DFT results

| crystal | symmetry | system | method | remark | result | lab value |
|---|---|---|---|---|---|---|
| CuAu-ordered InCuS₂ | P-4m2, #115 | [100] axis strained by +2%, remaining dimensions unchanged | PBE | without LO-TO splitting | highest phonon wavenumber at q = 0 (without LO–TO splitting) 280 1/cm | unstrained InCuS2 (I-42d): highest zone-centre phonon 328 cm⁻¹ (infrared spectroscopy) |
| CoZnO2 | P3m1 | - | PBE | not the ground state | maximum local spin moment 2.525 μB; mean magnitude of the group velocity on the Fermi surface 1.003 10⁵ m/s | - |
| ordered In₀.₅Al₀.₅Sb | I-42d, #122 | (001) plane strained biaxially by +3% | PBEsol | - | minimum optical phonon frequency ω_min at the Γ point (imaginary modes negative) 46.16 1/cm | - |
| Sn₄C₃Ge | P3m1, #156 | - | PBE | - | density of states N(E) averaged over approximately E_F ± 0.2 eV 0.237 states/eV per atom | - |
| Na₂O | Pn-3m, #224 | - | PBE | doubtful | minimum optical phonon frequency ω_min at the Γ point (imaginary modes negative) 34.03 1/cm | - |
| Sn₂InAg₅ | Pmm2, #25 | at 1 GPa | PBE+D3(BJ) | - | density of states N(E) averaged over approximately E_F ± 0.2 eV 0.285 states/eV per atom | - |
| NiCoFe₂ | P4mm, #99 | - | PBE | - | density of states N(E) averaged over approximately E_F ± 0.4 eV 0.992 states/eV per atom; spin polarisation of the electronic states near the Fermi level -68.50 %; maximum local spin moment 2.723 μB | - |
| Ba2InTaO6 | Fm-3m | - | WC | doubtful: it includes the strain energy of another functional's geometry | E_f -2.75 eV per atom | - |